With HSE06, we obtain for NaLiBe3O4 (I41/a) a computed smallest valence-to-conduction band separation at the same k-point of 7.87 eV.
Calculations on Ga(OH)2F (P21/c) with HSE06 yield a computed smallest valence-to-conduction band separation at the same k-point of 6.12 eV, a computed band gap including spin-orbit coupling of 6.10 eV, a mass density of 4.00 g/cm3 and an energy relative to competing phases of 8 meV per atom.
With HSE06, we obtain for Al2Lu2C3 (R-3m, #166) a computed smallest valence-to-conduction band separation at the same k-point of 0.78 eV and a computed band gap including spin-orbit coupling of 0.25 eV.
With r2SCAN, we obtain for TiAlRbO4 (Pna21, #33) a computed smallest valence-to-conduction band separation at the same k-point of 5.17 eV.
With HSE06, we obtain for high-temperature BaGeO3 a computed smallest valence-to-conduction band separation at the same k-point of 5.55 eV.
Calculations on Ga2Fe2Ac3NdO12 (R32, #155) with HSE06 (remark: 4f levels left out) yield a computed smallest valence-to-conduction band separation at the same k-point of 3.95 eV.
Calculations on Be4PoSe3 (I-42m) with HSE06 yield a computed smallest valence-to-conduction band separation at the same k-point of 2.83 eV and a computed band gap including spin-orbit coupling of 2.21 eV.
With HSE06, we obtain for Zn3N2 (P63mc, #186) a computed smallest valence-to-conduction band separation at the same k-point of 0.58 eV. Measurements on Zn3N2 (cubic anti-bixbyite, Ia-3) find an optical gap of 1.32 eV (film, optical transmittance and reflectance).
With HSE06, we obtain for Zn2SiO5 (Imm2) a computed smallest valence-to-conduction band separation at the same k-point of 4.45 eV.
Calculations on KBF4 (P213, #198) with HSE06 yield a computed smallest valence-to-conduction band separation at the same k-point of 10.31 eV.
Calculations on IrN3F3 (P212121, #19) with HSE06 yield a computed smallest valence-to-conduction band separation at the same k-point of 3.83 eV.
Calculations on KGaPo2 (I4/mcm) with HSE06 yield a computed smallest valence-to-conduction band separation at the same k-point of 1.19 eV and a computed band gap including spin-orbit coupling of 0.38 eV.
With HSE06, we obtain for ordered Ge0.2Si0.8 (P41212, #92) a computed smallest valence-to-conduction band separation at the same k-point of 2.33 eV and a computed band gap including spin-orbit coupling of 1.84 eV. Measurements on Ge0.2Si0.8 (alloy, amorphous) find an optical gap of 1.62 eV (film, hydrogenated (a-Si1-xGex:H), glow discharge).
Calculations on TiZrSr2O6 (P21/c, #14) with HSE06 yield a computed smallest valence-to-conduction band separation at the same k-point of 4.26 eV and a computed band gap including spin-orbit coupling of 4.24 eV.
Calculations on K6Rb6Cs2Si4Te3F24 (I4mm, #107) with HSE06 yield a computed smallest valence-to-conduction band separation at the same k-point of 2.94 eV and a computed band gap including spin-orbit coupling of 2.70 eV.
With HSE06, we obtain for Sn3Ba2O8 (C2/m, #12) a computed smallest valence-to-conduction band separation at the same k-point of 4.39 eV and a computed band gap including spin-orbit coupling of 3.86 eV.
Calculations on ordered Ga0.8Al0.2N (P-4m2, #115) with HSE06 yield a computed smallest valence-to-conduction band separation at the same k-point of 3.13 eV and a computed band gap including spin-orbit coupling of 3.12 eV. As measured, Ga0.8Al0.2N (alloy, P63mc) has an optical gap of 3.88 eV (film, n-type, on sapphire, from transmission cut-off near 320 nm, nominal composition, optical transmission). As measured, Ga0.8Al0.2N (alloy, wurtzite, P63mc) has a band gap of 3.88 eV (film, 295 K, optical transmission).
Calculations on SrSbO3 (P21/c) with HSE06 yield a computed smallest valence-to-conduction band separation at the same k-point of 2.95 eV, a computed band gap including spin-orbit coupling of 2.04 eV, a mass density of 6.00 g/cm3 and an energy relative to competing phases of 143 meV per atom.
Calculations on Ra2InTaO6 (Fm-3m) with HSE06 yield a computed smallest valence-to-conduction band separation at the same k-point of 5.67 eV.
Calculations on CuEr2KS4 (Cmcm, #63) with HSE06 (remark: 4f levels left out) yield a computed smallest valence-to-conduction band separation at the same k-point of 2.12 eV.
Calculations on TaAl3Sr3Si2O14 (P321, #150) with HSE06 yield a computed smallest valence-to-conduction band separation at the same k-point of 6.47 eV, a mass density of 4.54 g/cm3 and an energy relative to competing phases of -9 meV per atom.
Calculations on Ag3Li9As4 (I-42m, #121) with HSE06 yield a computed smallest valence-to-conduction band separation at the same k-point of 1.09 eV and a computed band gap including spin-orbit coupling of 1.01 eV.
Calculations on SrGa2S4 (Fddd) with HSE06 yield a computed smallest valence-to-conduction band separation at the same k-point of 3.99 eV and a computed band gap including spin-orbit coupling of 3.97 eV. Measurements on it find a band gap of 4.4 eV (orthorhombic).
Calculations on In4BaO7 (Cmcm, #63) with HSEsol yield a computed smallest valence-to-conduction band separation at the same k-point of 2.46 eV, a computed band gap including spin-orbit coupling of 2.45 eV, a mass density of 7.19 g/cm3 and an energy relative to competing phases of 96 meV per atom.